Calculated properties

r2SCAN meta-GGA gives wurtzite MgSe (space group P63mc) a calculated Eg^dir of 3.359 eV. Experimentally, MgSe (zinc blende, F-43m) has a band gap of 4.05 eV (300 K). r2SCAN meta-GGA predicts that Al2TaNbO8 (space group Pnc2, orthorhombic) ((100) plane strained biaxially by +0.75%) has a calculated E_gap of 3.38 eV. GGA-PBEsol predicts that KAgTe (space group P4/nmm, tetragonal) has a V/N of 29.3 Å³/atom. PW91 predicts that CsCl-type TlCl has a calculated Eg^dir of 2.145 eV. Experimentally, it has a smallest direct gap of 3.41 eV (CsCl structure, 4.2 K, X6+ to X6-). revPBE predicts that ordered Ge1.5Si1.5N4 (space group R-3m, rhombohedral) has a CBM effective mass of 0.33 m_e. DFT-LDA predicts that InGaAlP3 (space group P3m1, trigonal) has a Debye temperature from elastic constants of 402.4 K. PET-OMat-S (machine-learned potential) predicts that ordered PdGe0.25Si0.75 (space group P2_1, monoclinic) has a Voigt–Reuss–Hill shear modulus of 46.72 GPa, a Hill-averaged Young's modulus of 125.8 GPa, a VRH Poisson's ratio of 0.346, a polycrystalline P-wave velocity of 5.035 km s⁻¹, a polycrystalline transverse sound velocity of 2.443 km s⁻¹ and a Debye temperature from elastic constants of 328.2 K. r2SCAN+rVV10 gives ordered WSe0.5Te1.5 (space group P-6m2, hexagonal) (ordering with P3m1 symmetry, 0% of pairs unlike) (remark: doubtful: it includes the strain energy of another functional's geometry) a ΔHf of -0.18 eV atom⁻¹. GGA-PBEsol gives Cd3Se2Te (space group P3m1, trigonal) a V/N of 30.7 Å³/atom. GGA-PBEsol gives ordered Al0.5Ga0.5Bi (space group P4/mmm, tetragonal) a lowest ω_opt(Γ) (< 0 if imaginary) of -43.24 cm^-1. GGA-PBEsol predicts that BaCaTi2O6 (space group P4/mmm, tetragonal) ((001) plane strained biaxially by +1.5%) has a strain-induced change in total energy of 5.806 meV atom⁻¹ and a direction-averaged in-plane stress σip (positive for tension) of 5.310 GPa. SCAN predicts that Li2TaSbO6 (space group R3, rhombohedral) (at 12 gigapascals) has a calculated Eg^dir of 4.095 eV. SevenNet-l3i5 (machine-learned potential) gives Si5C7 (space group Cm, monoclinic) ((010) plane strained biaxially by -1%) a V/N of 10.7 Å³/atom. revPBE gives La2TiFeO6 (space group P4/mmm, tetragonal) (remark: doubtful) a largest atomic spin magnetic moment of 1.814 μ_B. PBE+U predicts that GdNd3Fe3Si8 (space group Pmm2, orthorhombic) has a unit cell dimension a of 4.063 angstrom, a cell length b of 4.214 angstrom and a lattice parameter c of 15.87 angstrom. GGA-PBE gives TiCu (space group R-3m, rhombohedral) a ΔHf of 0.11 eV atom⁻¹. In experiments on TiCu (P4/nmm), the formation enthalpy is -22.25 kJ/mol (calorimetry). LDA+U predicts that a 2D sheet of NiClI (biaxial in-plane strain ε = -1%) (remark: doubtful) has a CBM depth below vacuum of 5.47 eV. rev-vdW-DF2 predicts that MgTiSe3 (space group P4mm, tetragonal) has a V/N of 28.5 Å³/atom. r2SCAN meta-GGA predicts that ZrPdSi4 (space group Amm2, orthorhombic) (remark: doubtful: it includes the strain energy of another functional's geometry) has a ΔHf of -0.17 eV atom⁻¹. HSEsol gives RbYCr2O6 (space group P4/mmm, tetragonal) a magnetic moment per atom of 0.40 μB/atom. EAM (force field) gives WCu5 (space group P6322) (at 12 GPa) a V/N of 11.5 Å³/atom. GGA-PBEsol gives CaMgSi (space group Pnma, orthorhombic) ((001) plane strained biaxially by -0.75%) a unit cell dimension a of 7.335 angstrom, a cell length b of 4.373 angstrom, a lattice parameter c of 8.266 angstrom, a theoretical density of 2.316 g cm⁻³, an average nearest-neighbor distance ⟨dNN⟩ of 2.833 angstrom and a shortest Ca nearest-neighbour distance of 3.064 angstrom. When CaMgSi (Pnma) is measured, a = 7.482, b = 4.432, c = 8.313 Å (on the paper's own axes). GGA-PBEsol predicts that Ca2SrIrO6 (space group Fm-3m) (on the lattice of Ba2SrIrO6) has an average nearest-neighbor distance ⟨dNN⟩ of 2.188 angstrom and a mean distance d_avg of the 12 nearest atoms from the Ca site of 3.030 angstrom. r2SCAN meta-GGA predicts that PdFe (space group Pm-3m, cubic) (remark: not the ground state) has a magnetic moment per atom of 1.78 μB/atom. In experiments on Fe0.5Pd0.5 (alloy, Fm-3m), the saturation moment per atom is 1.604 μB.